compound & symmetry & case & method & result & measured \\
\hline
iridium molybdenum oxide (IrMoO5) & Amm2 & - & PBEsol & density of electronic states g(E) within roughly 0.2 eV on either side of the Fermi level 0.257 states/eV per atom & - \\
intermetallic Mg2LaNi9 & R-3m & under biaxial strain of +0.5% in the (0001) plane & PBEsol & cell parameter a 4.858 Å; cell length c 23.36 Å; D_calc 7.467 g/cm³; average distance from each atom to its closest neighbor 2.484 Å; minimum first-shell coordination distance d_min of Ni 2.368 Å; distance from Ni to its farthest first-shell neighbor 2.447 Å & unstrained Mg2LaNi9 (R-3m): density = 7.11 g/cm³; unstrained Mg2LaNi9 (PuNi3 type, R-3m): a = 4.923 Å \\
GeSe2 & - & atomically thin sheet, +3.2% equibiaxial in-plane strain & r2SCAN & average distance from each atom to its closest neighbor 2.598 Å; thickness between the outermost atoms 2.924 Å; minimum first-shell coordination distance d_min of Se 2.598 Å; distance from Se to its farthest first-shell neighbor 2.598 Å & - \\
intermetallic ThGa & Pm-3m & - & rVV10+SOC & calculated bandgap 0.00 eV & - \\
fluorite-type BaF2 & - & - & PBE+D3 & mean atomic volume 20.4 Å³/atom & volume = 19.86 Å³/atom (diffraction) \\
calcium manganese sulfide (CaMnS3) & P63mc & - & PBE & largest atomic spin magnetic moment 2.771 μ_B & - \\
ZrGeO4 & Pmn21 & under biaxial strain of +3% in the (100) plane & r2SCAN & cell parameter a 3.036 Å; b 9.613 Å; cell length c 4.751 Å; D_calc 5.457 g/cm³; average distance from each atom to its closest neighbor 1.976 Å; minimum first-shell coordination distance d_min of Zr 2.049 Å & - \\
aluminum copper gallium oxide (AlCu2GaO4) & P-3m1 & - & mBJ & conduction-band effective mass 0.64 m0 & - \\
GaS & - & sheet, -3% biaxial strain in its plane & rev-vdW-DF2 & conduction band minimum below the vacuum level 3.66 eV & - \\
tantalum nitride (TaN) & P63/mmc & - & PBEsol & K0 354 GPa & TaN (P-6m2): bulk modulus = 351 GPa (powder, in situ high-pressure X-ray diffraction) \\
2H-WSe2 & P63/mmc & -1.6% biaxial strain in the (0001) plane & LDA & energy difference ΔE with respect to the unstrained lattice 8.360 meV atom⁻¹; direction-averaged in-plane stress σip (positive for tension) -4.220 GPa & - \\
Y3InGaN5 & R3m & - & SevenNet-l3i5 (machine-learned potential) & single-crystal elastic constant C44 73.49 GPa; Poisson's ratio (Hill) 0.333; aggregate compressional wave velocity VP 6.476 km s⁻¹; polycrystalline shear wave velocity 3.239 km s⁻¹; Debye temperature (elastic) 455.1 K & - \\